LDA gives YTe [P4/nmm] a V/N of 27.0 Å3/atom. As measured, YTe (Fm-3m) has a volume of 28.30 Å³/atom (diffraction).
r2SCAN gives VRu3 [Pm-3m] a V/N of 13.5 Å3/atom.